Simulation summary

Fe-Pt-Ni compound Fe2PtNi9 [Cmmm] by SevenNet-0 (machine-learned potential) → cell volume per atom 11.3 Å3/atom
Ca-Cu-Pt compound CaCuPt4 [Cmmm] by revPBE → cell volume per atom 18.2 Å3/atom
Ni-Sn compound Ni3Sn4 [C2/m] by LDA → cell volume per atom 17.0 Å3/atom; vs observed: volume = 17.86 Å³/atom (diffraction)
1T-SnSe2 [P-3m1] by SevenNet-l3i5+D3(BJ) (machine-learned potential) → cell volume per atom 26.2 Å3/atom; vs observed: volume = 25.73 Å³/atom (diffraction)
Ga2PSb [R3m] by r2SCAN+D3(BJ)-ATM → cell volume per atom 24.1 Å3/atom
diamond cubic Si [Fd-3m] by r²SCAN → cell volume per atom 20.1 Å3/atom; vs observed: volume = 20.02 Å³/atom (300 K, diffraction)
Ga2TeSe [R3m] by PBEsol+D3 → cell volume per atom 26.9 Å3/atom
MgCl2 (magnesium chloride) [Pmma] by r2SCAN+D3(BJ) → cell volume per atom 22.3 Å3/atom; vs observed: MgCl2 (P-3m1): volume = 22.68 Å³/atom (diffraction)
GeSi5N8 [Pm] by PET-OMat-S (machine-learned potential) → cell volume per atom 10.9 Å3/atom
W by GGA-PBEsol → cell volume per atom 15.7 Å3/atom; vs observed: volume = 15.85 Å³/atom (diffraction)
Nb3MoS8 (niobium molybdenum sulfide) [Cm] by rev-vdW-DF2 → cell volume per atom 19.0 Å3/atom
Y2STe2 [Amm2] by PET-OMat-S (machine-learned potential) → cell volume per atom 34.2 Å3/atom